| Crystal | Space group | Case | Theory | Result | observed |
|---|---|---|---|---|---|
| C6H2Br2N2O | P212121 | at 3 GPa | r2SCAN+D3(BJ) | calculated lowest direct bandgap 1.923 eV | - |
| Se | C2/c | biaxially strained by -0.5% in the (001) plane | LC-ωPBE | calculated lowest direct bandgap 6.782 eV | unstrained Se (P3221): smallest direct gap = 1.95 eV (at an unstated temperature) |
| PtN2O2 | R-3m | - | rev-vdW-DF2 | calculated lowest direct bandgap 2.157 eV | - |
| Pb3HfMn2O9 | P-3m1 | - | SCAN0 | calculated lowest direct bandgap 3.468 eV; largest single-site spin moment (m_max) 2.850 μB | - |
| ScInPbCl6 | P312 | +1.5% uniaxial strain along [0001] | OFR2 | calculated lowest direct bandgap 2.986 eV | - |
| In3B2As4Sb | Cm | - | evGW@r2SCAN | calculated lowest direct bandgap 0.529 eV | - |
| CaIn2S4 | I422 | - | PBEsol0 | calculated lowest direct bandgap 3.807 eV | CaIn2S4 (Fd-3m): band gap = 1.98 eV |
| ordered Mg0.2Zn0.8Se0.4Te0.6 | R3m | - | r²SCAN | calculated lowest direct bandgap 1.151 eV | - |
| PbAs2O6 | P-31m | - | GGA-PBEsol | calculated lowest direct bandgap 2.595 eV | - |
| trirutile MgTa2O6 | - | -1.5% [110] uniaxial strain | HSE | calculated lowest direct bandgap 4.562 eV; hole effective mass (harmonic mean over directions) 1.817 mₑ; energy difference ΔE with respect to the unstrained lattice 3.070 meV per atom; σ_uniaxial (tensile > 0) -5.819 GPa | MgTa2O6 (P42/mnm): optical gap = 4.28 eV (at an unstated temperature, from the absorption edge in transmission, on a single crystal) |
| CaMg5Se6 | C2/m | +1.6% biaxial strain in the (100) plane, other dimensions held | HSE | calculated lowest direct bandgap 3.132 eV; hole effective mass (harmonic mean over directions) 0.400 mₑ; energy difference ΔE with respect to the unstrained lattice 5.016 meV per atom; average in-plane normal stress (+ tensile, − compressive) 2.295 GPa | - |
| Sr2Zr3O8 | C2/m | - | evGW@r2SCAN | calculated lowest direct bandgap 6.868 eV | - |